LDA gives In1 Na1 Se2 (No. 187) a V/N of 24.4 Å³ per atom. Measurements on In1 Na1 Se2 (R-3m) find a volume of 23.79 Å³/atom (diffraction).
PBEsol predicts that Ag2 Cu3 Pt1 (No. 187) has a DOS near EF (about ±0.2 eV) of 0.328 states/eV per atom, a VRH shear modulus G of 54.86 GPa, a VRH Young's modulus of 147.9 GPa, a second-order elastic constant C11 of 257.4 GPa, a second-order elastic constant C12 of 136.8 GPa and a second-order elastic constant C13 of 104.4 GPa.
r2SCAN predicts that Au4 Cd1 La2 Zn3 (No. 21) has an average distance from Cd to its 8 nearest neighbors of 2.857 Å.
HSE06 gives Al1 As2 Ga2 N1 (No. 44) a V/N of 18.1 Å³ per atom.